DFT results

Crystal & Symmetry & Case & Method & Cell volume per atom [Å3/atom] & experiment \\
\hline
Al2O3 & Pna21 & +2.4% biaxial strain in the (010) plane & DFT-r2SCAN & 9 & unstrained Al2O3 (Pna21): volume = 8.97 Å³/atom (diffraction) \\
Pd$_{2}$CoFe$_{2}$ & I4mm & - & DFT-r2SCAN & 13 & - \\